TcSi (space group P213) / r²SCAN / density 7.84 g/cm³ / cohesive energy 5.99 eV/atom / states at Fermi level 0.68 per eV per atom [expt.: density 7.848 g/cm³ (X-ray)]
Rb3ScBr6 (space group P-31c) / GGA-PBE / formation energy -1.8 eV/atom
Bi1 Ga1 O3 (space group P4mm) / r²SCAN / magnetic moment 0.0 μB/atom
Th2SnS5 (space group Pbam) / r2SCAN+rVV10 / computed band gap 0.0 eV
Al3 Cu1 Pt1 (space group P3m1) / r2SCAN+rVV10 / formation energy -0.6 eV/atom
Gd2O3 (space group Ia-3) / HSE06 / computed band gap 5.2 eV [expt.: band gap 5.3 eV (bixbyite)]
C9 Cl3 N3 (space group C2) / r2SCAN+D4 / computed band gap 3.2 eV
LiCuCrO4 (space group I-4) / r²SCAN / magnetic moment 0.0 μB/atom
cesium germanium iodide (CsGeI₃) (space group R3m) / r²SCAN / volume 45 Å³/atom [expt.: volume 42.79 Å³/atom (293 K, diffraction)]
PbTh(BO3)2 (space group R-3) / r²SCAN / density 6.57 g/cm³ / energy above competing phases 65 meV/atom / cohesive energy 6.60 eV/atom
C4 Pd1 Rb2 (space group P3̄m1) / r2SCAN+rVV10 / formation energy 0.2 eV/atom
Co1 F6 Ni1 (space group P1̄) / r2SCAN+U / magnetic moment 0.0 μB/atom